{"compound": "C2Ge3Si3", "space_group": "Pmm2, #25", "system": "+2.4% (001) biaxial strain", "method": "GGA-PBEsol", "computed band-gap energy [eV]": 0.00}
{"compound": "B20 NiSi", "method": "PET-OMat-S (machine-learned potential)", "longitudinal wave velocity of the polycrystalline aggregate [km s⁻¹]": 6.072, "shear sound speed (polycrystalline) [km s⁻¹]": 2.509, "Debye temperature from elastic constants [K]": 375.2, "observed": "NiSi (Pnma): Debye temperature 497 K (single crystal, calorimetric, T^3 term of the low-temperature specific heat)"}
{"compound": "LiNbO3-type NiO3Ti", "system": "+2% (0001) biaxial strain, out-of-plane dimension fixed", "method": "GGA-PBE", "computed band-gap energy [eV]": 1.21}
{"compound": "PPbSr", "space_group": "P-6m2, #187", "system": "at 6 gigapascals", "method": "PBEsol+D3(BJ)", "computed band-gap energy [eV]": 0.00}